Computed values

r2SCAN gives AuCu3-type ThIn<sub>3</sub> an average volume per atom of 26.4 Å^3/atom. As measured, it has a volume of 30.51 Å³/atom (diffraction). r2SCAN predicts that Cs<sub>2</sub>N<sub>2</sub>F (#12) has an average volume per atom of 26.3 Å^3/atom. PBE0 predicts that Ca<sub>3</sub>Al<sub>2</sub>O<sub>6</sub> (#139) has an average volume per atom of 11.5 Å^3/atom. When Ca3Al2O6 (Pm-3m) is measured, the volume is 13.43 Å³/atom (diffraction). r2SCAN gives TiFe14Al (Cmmm) an average volume per atom of 12.0 Å^3/atom. r2SCAN+U predicts that TiV<sub>2</sub>O<sub>4</sub> (#74) has an average volume per atom of 11.1 Å^3/atom. r2SCAN predicts that Cs<sub>4</sub>IrO<sub>4</sub> (#12) has an average volume per atom of 24.8 Å^3/atom. r2SCAN gives LiHg<sub>2</sub>GaS<sub>4</sub> (#121) an average volume per atom of 22.9 Å^3/atom. r2SCAN+rVV10 predicts that Ag<sub>2</sub>MgSiSe<sub>4</sub> (#121) has an average volume per atom of 24.8 Å^3/atom. r2SCAN+rVV10 gives SrPbO2 (P21/m) an average volume per atom of 19.3 Å^3/atom. r2SCAN predicts that GaSiO3 (I41/a) (no spin) has an average volume per atom of 15.7 Å^3/atom. r2SCAN gives Sc<sub>4</sub>PdZn<sub>3</sub> (#123) an average volume per atom of 18.3 Å^3/atom. r2SCAN+rVV10 predicts that TlSc(SO<sub>4</sub>)<sub>2</sub> (#164) has an average volume per atom of 15.4 Å^3/atom. r2SCAN gives Ag<sub>2</sub>CdZn<sub>3</sub>Ga<sub>2</sub>S<sub>8</sub> (#1) an average volume per atom of 21.2 Å^3/atom. PBEsol predicts that Co8Ge (I4/mmm) has an average volume per atom of 10.6 Å^3/atom. HSEsol gives chalcopyrite CuAlS<sub>2</sub> an average volume per atom of 18.1 Å^3/atom. Measurements on it find a volume of 18.38 Å³/atom (diffraction). r2SCAN gives Au (#223) an average volume per atom of 18.2 Å^3/atom. In experiments on Au (Fm-3m), the volume is 16.88 Å³/atom (293 K, diffraction).